Computed values

Compound & Space group & Case & expt. & Method & Remark & Result \\
\hline
SRO(100) surface & #62 & 8.2 Å slab & SrRuO3 (Pnma): work function 5.3 eV (approximate value) & PBEsol & - & work function 4.52 eV \\
Zn5S4Se & Imm2 & - & - & Stillinger-Weber (force field) & - & shear modulus (Hill average) 28.04 GPa; Young's modulus (Hill average) 75.47 GPa; highest zone-centre vibration of the computed cell 464.0 cm⁻¹; Poisson's ratio (Hill average) 0.346; longitudinal speed of sound in a polycrystal 5.244 km/s; transverse speed of sound in a polycrystal 2.547 km/s \\
ZnCdGeSiO$_6$ & #146 & - & - & SevenNet-0 (machine-learned potential) & - & shear modulus (Hill average) 44.65 GPa; Young's modulus (Hill average) 118.9 GPa; elastic constant C11 298.1 GPa; elastic constant C12 134.2 GPa; elastic constant C13 49.88 GPa; elastic constant C33 127.9 GPa \\
YSc$_4$N$_5$(110) surface & #139 & 4.6 Å slab & - & PW91 & doubtful: it includes the strain energy of another functional's geometry & surface energy 1.08 J/m2 \\
PtPdSi$_2$ & #31 & - & - & MACE-MPA-0 (machine-learned potential) & - & bulk modulus 165 GPa \\
IrAl3 & C2/m & (010) surface, 5.8 Å film & - & LDA & - & work function 4.26 eV \\
As$_2$Sb$_2$S$_3$Te$_3$ & #12 & - & - & PBE & - & energy of formation -0.08 eV/atom \\
Hf$_3$S$_5$Se & #146 & nanosheet, 2 layers thick & - & r²SCAN+D3(BJ) & - & ionization energy 6.53 eV \\
ZnGaAlO$_4$ & #74 & - & - & LDA & - & energy of formation -2.50 eV/atom \\
In2Al3P2As3 & R3m & - & - & SevenNet-l3i5 (machine-learned potential) & - & shear modulus (Hill average) 31.67 GPa; Young's modulus (Hill average) 81.19 GPa; elastic constant C11 108.2 GPa; elastic constant C12 39.66 GPa; elastic constant C13 35.56 GPa; elastic constant C33 120.7 GPa \\
Cd3HgSe4 & P3m1 & Al substituting for Cd (site 1 of 3), 1 in 12 & - & PBEsol & - & lattice constant a 4.320 Å; lattice constant c 14.05 Å; mean distance from the doped site to its 4 nearest neighbours 2.455 Å; change in volume per atom -0.271 % \\
Pd7Se2 & P21/c & (010) surface, 10.7 Å film & - & PBEsol & - & surface energy 1.26 J/m2 \\
Nb6AlIn & Pm-3 & - & - & SevenNet-0 (machine-learned potential) & doubtful: the cell and its end members may not have kept one structure & energy of mixing from Nb3Al and Nb3In in the Pm-3n structure 8.001 meV/atom \\
In$_2$Cu & #225 & Cu$_{In}^{0}$, Cu-rich environment, 24 atoms per supercell & - & PBEsol & doubtful & defect formation energy 0.80 eV \\
ordered Ge$_{0.1875}$Si$_{0.8125}$ & #6 & Ga$_{Si}$ (site 7 of 13), with 3.85% gallium & - & PBEsol & - & calculated widest gap near the Fermi level 0.294 eV; calculated gap between filled and empty levels 0.000 eV \\
cubic mercury telluride(110) surface & #216 & 11.8 Å slab & HgTe (F-43m): electron affinity 5.5 eV & PBEsol & - & electron affinity 4.64 eV \\
In$_2$GaAl$_2$As$_5$ & #8 & - & - & PBEsol & - & lattice constant a 7.151 Å; lattice constant b 4.129 Å; lattice constant c 17.05 Å \\
Pb2ZrHfO6 & I4/m & - & - & HSE06@PBE & - & calculated band gap 3.14 eV \\
GeSi4 & C2/m & Al substituting for Ge, 1 in 6 & - & GFN1-xTB (tight binding) & - & calculated gap between filled and empty levels 0.000 eV \\
WMoS$_2$Se$_2$ & #6 & nanosheet, 3 layers thick & WMoS2Se2 (alloy, P63/mmc): optical gap 1.74 eV (nanostructure, UV-Vis absorbance) & HSE06@PBE & doubtful: the step to a band edge, which was taken from another method's bands, may not hold here & calculated smallest direct gap 0.778 eV \\
B11 TiAg(110) surface & #129 & 8.1 Å slab & - & WC & - & density of states within about 0.2 eV of the Fermi level 1.147 states/eV per atom \\
TiVWNbO8 & Pmmm & - & - & PBEsol & - & mean distance from V to its 6 nearest neighbours 1.963 Å \\
ordered W$_{0.5}$Mo$_{0.5}$N & #156 & Vac$_{W}^{0}$ (site 1 of 2), 32 atoms/cell & - & PBEsol & - & mean outward shift of the defect site's first shell of neighbours 0.027 Å; largest shift of a host atom 0.181 Å \\
iron monoantimonide(11$\bar{2}$0) surface & #194 & 8.0 Å slab & - & PBE & - & work function 4.48 eV \\